Simulation summary

| Formula | Symmetry | Theory | Result | observed |
|---|---|---|---|---|
| Al1 Lu3 O6 | Cmc2<sub>1</sub>, orthorhombic | HSE06 hybrid DFT | calculated E<sub>g</sub> (direct) 5.89 eV | - |
| stannite CuZn2GaSe4 | I-42m | HSE06 hybrid DFT | calculated E<sub>g</sub> (direct) 1.85 eV; calculated E<sub>g</sub> (with SOC) 1.77 eV | - |
| In2 Rb4 S5 | C2, monoclinic | HSE06 hybrid DFT | calculated E<sub>g</sub> (direct) 2.62 eV; calculated E<sub>g</sub> (with SOC) 2.58 eV | - |
| Bi4 S3 Se3 | Pmc2<sub>1</sub>, orthorhombic | HSE06 hybrid DFT | calculated E<sub>g</sub> (direct) 1.68 eV; calculated E<sub>g</sub> (with SOC) 1.11 eV | - |
| B1 O2 Se1 Y1 | Cmc2<sub>1</sub>, orthorhombic | HSE06 hybrid DFT | calculated E<sub>g</sub> (direct) 3.85 eV; calculated E<sub>g</sub> (with SOC) 3.28 eV; density ρ 3.59 g cm⁻³; ΔE vs. competing phases -12 meV/atom | band gap = 3.45 eV (optical) |
| Be1 Cd4 Se5 | I-4, tetragonal | HSEsol | calculated E<sub>g</sub> (direct) 1.90 eV; calculated E<sub>g</sub> (with SOC) 1.76 eV; density ρ 5.63 g cm⁻³; ΔE vs. competing phases 19 meV/atom | - |
| O4 Pb1 Sr2 | Pbam, orthorhombic | HSE06 hybrid DFT | calculated E<sub>g</sub> (direct) 2.83 eV; calculated E<sub>g</sub> (with SOC) 2.64 eV | band gap = 1.75 eV (orthorhombic Pbam, powder, 300 K, UV-Vis diffuse reflectance), optical gap = 1.75 eV (roughly, at room temperature, by diffuse reflectance, on a powder) |
| Ag2SnTeSe2 | Cmc21 | HSE06 hybrid DFT | calculated E<sub>g</sub> (direct) 0.75 eV; calculated E<sub>g</sub> (with SOC) 0.62 eV | - |